DFT results

* tetragonal RbKLi2Se2 (space group P4mm, No. 99): TM (remark: doubtful: the cell isn't fully relaxed) V/N 24.8 Å³/atom
* MoNAs (space group Cmc21): HISS V/N 12.2 Å³/atom
* orthorhombic W2Mo (space group Cmmm, No. 65): hybrid DFT (HSE06) V/N 15.7 Å³/atom
* MgHg2S3 (space group Cm): PET-OMat-S (machine-learned potential) V/N 25.6 Å³/atom
* rhombohedral Hf2ZnN (space group R-3m, No. 166), ε_biax = +1.2% in the (0001) plane: r2SCAN+D3(BJ)-ATM V/N 15.5 Å³/atom
* TaB2 (space group R-3m): r2SCAN-L V/N 10.5 Å³/atom; vs experimental value: TaB2 (P6/mmm): volume = 8.93 Å³/atom (diffraction)
* tetragonal Ga2CS (space group P-4m2, No. 115): PET-OMAD-S+D3(BJ) (machine-learned potential) V/N 15.3 Å³/atom
* rhombohedral Sc3In3GaN7 (space group R3m, No. 160): DFT (r2SCAN) V/N 11.6 Å³/atom
* AgAl2O3I (space group Cm): hybrid DFT (HSE06) V/N 16.3 Å³/atom
* monoclinic La2Fe2AlSiC (space group Cm, No. 8): DFT-PBEsol V/N 17.5 Å³/atom
* cubic ZnS, ε_biax = +2% in the (110) plane: DFT (r2SCAN) V/N 20.0 Å³/atom; vs experimental value: unstrained ZnS (F-43m): volume = 19.78 Å³/atom (diffraction)
* tetragonal Tl2SrSnTe4 (space group I-42m, No. 121): HSE12s V/N 35.5 Å³/atom
* In2GaAsSb2 (space group P-4m2), at 2 GPa: DFT-PBEsol V/N 29.3 Å³/atom
* ScCuS2 (space group R-3m): HISS V/N 21.9 Å³/atom; vs experimental value: ScCuS2 (P3m1): volume = 18.40 Å³/atom (diffraction)
* orthorhombic CsLiCu2Br4 (space group I222, No. 23): BLYP V/N 34.8 Å³/atom
* rhombohedral NaBiSe2 (space group R3m, No. 160): DFT-PBEsol V/N 26.8 Å³/atom
* rhombohedral SrAu2Al (space group R-3m, No. 166): optB88-vdW V/N 23.9 Å³/atom
* monoclinic Ba3LaO4 (space group C2/m, No. 12), ε_biax = -4.5% in the (001) plane: SevenNet-0 (machine-learned potential) V/N 20.3 Å³/atom
* YTi2N3 (space group I4/mmm), at 3 GPa: DFT (r2SCAN) V/N 11.1 Å³/atom
* B2NP (space group R3m): MS0 V/N 8.7 Å³/atom
* monoclinic K6Zn3O (space group C2/m, No. 12): hybrid DFT (HSE06) V/N 37.7 Å³/atom
* tetragonal VNb2Pt (space group P4_2/mmc, No. 131): PET-OMat-S (machine-learned potential) V/N 16.5 Å³/atom
* rhombohedral Nb2V3Fe (space group R-3m, No. 166), ε_biax = +1.5% in the (0001) plane: hybrid DFT (HSE06) V/N 14.5 Å³/atom
* monoclinic Sc2InYN4 (space group P2/m, No. 10): DFT (r2SCAN) V/N 12.5 Å³/atom
* rock-salt CaO, [110] axis strained uniaxially by -1.6%: PET-OMat-S (machine-learned potential) V/N 14.0 Å³/atom; vs experimental value: unstrained CaO (Fm-3m): volume = 13.95 Å³/atom (298 K, diffraction)
* orthorhombic LaAlSe2 (space group Pmn2_1, No. 31): hybrid DFT (HSE06) V/N 24.2 Å³/atom
* rhombohedral Hg3Pb2Se5 (space group R3m, No. 160): DFT (r2SCAN) V/N 33.1 Å³/atom
* Sn3Si5 (space group I-42m): hybrid DFT (HSE06) V/N 25.1 Å³/atom
* cubic Rb2CaMgF6 (space group Fm-3m, No. 225): HISS V/N 15.3 Å³/atom
* tetragonal KNaZn2Bi2 (space group P4mm, No. 99): hybrid DFT (HSE06) V/N 29.5 Å³/atom
* trigonal ordered In0.25Al0.75N (space group P3m1, No. 156): DFT (r2SCAN) V/N 11.6 Å³/atom
* trigonal Ge5C (space group P3m1, No. 156): WC V/N 19.7 Å³/atom